Task: estimate the DFT (PBEsol) result for ordered LiLuPdSn<sub>0.5</sub>Si<sub>0.5</sub> [R3m, rhombohedral].
Answer: V/N 17 Å3/atom

Q: What does MACE-MPA-0 (machine-learned potential) give for Zr3NiO [Cmcm] (+0.75% biaxial strain in the (010) plane)?
A: The V/N is 17 Å3/atom.

Task: estimate the TPSS result for Ge<sub>2</sub>HfSiO<sub>8</sub> [Pmmm, orthorhombic] (remark: doubtful: it includes the strain energy of another functional's geometry).
Answer: formation energy -2.3 eV per atom

Task: estimate the PBEsol+U result for LiAlS<sub>2</sub> (lithium aluminum disulfide) [R-3m, rhombohedral].
Answer: V/N 19 Å3/atom

Task: estimate the vdW-DF3-opt1 result for CoMgK<sub>2</sub>H<sub>6</sub> [P-3m1, trigonal].
Answer: V/N 13 Å3/atom

Q: What does DFT-LDA give for NiPt<sub>4</sub>Co<sub>5</sub> [Pmmm, orthorhombic] (remark: without LO-TO splitting)?
A: The maximum zone-center phonon frequency (no LO-TO splitting) is 275 1/cm.

Task: estimate the hybrid DFT (HSE06) result for Na2SrSe2 [P-3m1] (+1% biaxial strain in the (11-20) plane).
Answer: V/N 28 Å3/atom

Q: What does DFT (PBEsol) give for D022 Pd<sub>3</sub>Nb [I4/mmm, tetragonal] (P = 8 GPa)?
A: The calculated band gap is 0.0 eV.

Task: estimate the rVV10 result for alpha-krypton difluoride (P = 1 GPa) (remark: without LO-TO splitting).
Answer: maximum zone-center phonon frequency (no LO-TO splitting) 471 1/cm

Task: estimate the DFT (PBEsol) result for NiPtSr<sub>2</sub>O<sub>6</sub> [R-3, rhombohedral].
Answer: formation energy -1.6 eV per atom

Task: estimate the DFT (r2SCAN) result for Pt2Zn4GaSi [P-62m].
Answer: V/N 15 Å3/atom

Task: estimate the PET-OMAD-S (machine-learned potential) result for PbZnSSe [P2/m] (remark: without LO-TO splitting).
Answer: maximum zone-center phonon frequency (no LO-TO splitting) 260 1/cm

Task: estimate the DFT (r2SCAN) result for Ti<sub>2</sub>Si<sub>5</sub>C<sub>7</sub> [R3m, rhombohedral].
Answer: V/N 11 Å3/atom

Task: estimate the DFT (r2SCAN) result for Zn<sub>5</sub>Hg<sub>2</sub>S<sub>7</sub> [I-4m2, tetragonal].
Answer: hole effective mass m<sub>h</sub>* harmonically averaged over directions 0.444 mₑ

Task: estimate the mBEEF result for HgMn<sub>4</sub>O<sub>5</sub> [I4/m, tetragonal] (ferromagnetic configuration).
Answer: V/N 12 Å3/atom

Task: estimate the DFT (PBEsol) result for Co<sub>2</sub>Al<sub>3</sub>Ru [P3m1, trigonal].
Answer: D(E) averaged from about 0.2 eV below to about 0.2 eV above E<sub>F</sub> 0.964 states/eV per atom, spin polarisation in the vicinity of the Fermi level -24.03 % and largest single-site spin moment (m<sub>max</sub>) 1.663 μB

Task: estimate the DFT (PBEsol) result for Cd2GePbP4 [I-4] (on the lattice of Zn2GePbP4).
Answer: calculated band gap 0.6 eV

Task: estimate the DFT (PBEsol) result for TaW4Co4 [I4/mmm] (on the lattice of TaW4Mo4).
Answer: D(E) averaged from about 0.2 eV below to about 0.2 eV above E<sub>F</sub> 1.207 states/eV per atom, spin polarisation in the vicinity of the Fermi level -1.30 %, Hill shear modulus 49.34 GPa, VRH-averaged elastic modulus E 130.3 GPa, single-crystal elastic constant C11 163.8 GPa and single-crystal elastic constant C12 97.25 GPa

Task: estimate the DFT (r2SCAN) result for ordered In<sub>0.4</sub>Ga<sub>0.6</sub>Sb [Cm, monoclinic] (remark: doubtful: the gap is so narrow that the bands may be crossed or inverted).
Answer: calculated E<sub>g</sub>^dir 0.116 eV
In the lab, In0.4Ga0.6Sb (alloy, F-43m) shows a band gap of 0.4 eV (polycrystal, 300 K, electrical and optical).

Q: What does M06-SX give for Ni<sub>3</sub>Ti<sub>2</sub>Si<sub>4</sub> [P-3m1, trigonal]?
A: The calculated band gap is 0.0 eV.

Q: What does hybrid DFT (HSE06) give for modified spinel zinc silicate ((001) in-plane biaxial strain of +1.5%)?
A: The lattice parameter a is 5.838 Å, the unit-cell parameter b is 11.70 Å, the unit-cell parameter c is 8.281 Å, the density is 5.234 g/cm³, the average nearest-neighbor distance is 1.796 Å and the shortest Si nearest-neighbour distance is 1.639 Å.
In experiments on Zn2SiO4 (Imma), a = 5.74, b = 11.507, c = 8.396 Å (diffraction, on the paper's own axes). In experiments on unstrained Zn2SiO4 (beta (modified spinel), Imma), the density is 5.34 g/cm³.

Task: estimate the DFT (PBEsol) result for L21 GaCo<sub>2</sub>Fe (+1.6% equibiaxial strain in (001), other strain components zero).
Answer: D(E) averaged from about 0.2 eV below to about 0.2 eV above E<sub>F</sub> 0.296 states/eV per atom, ⟨v<sub>F</sub>⟩ 5.794 10⁵ m/s, spin polarisation in the vicinity of the Fermi level 49.49 %, largest single-site spin moment (m<sub>max</sub>) 2.748 μB, strain energy 7.505 meV/atom and avg. in-plane stress (+ = tension) 6.890 GPa

Q: What does PBEsol+D3(BJ) give for SnClF<sub>3</sub> [Cmcm, orthorhombic] (P = 4 GPa)?
A: The V/N is 16 Å3/atom.

Q: What does DFT (r2SCAN) give for Ni<sub>2</sub>CuPtFe [Cm, monoclinic] (R3m ordering, 40% unlike pairs)?
A: The net spin moment is 0.9 μB/atom.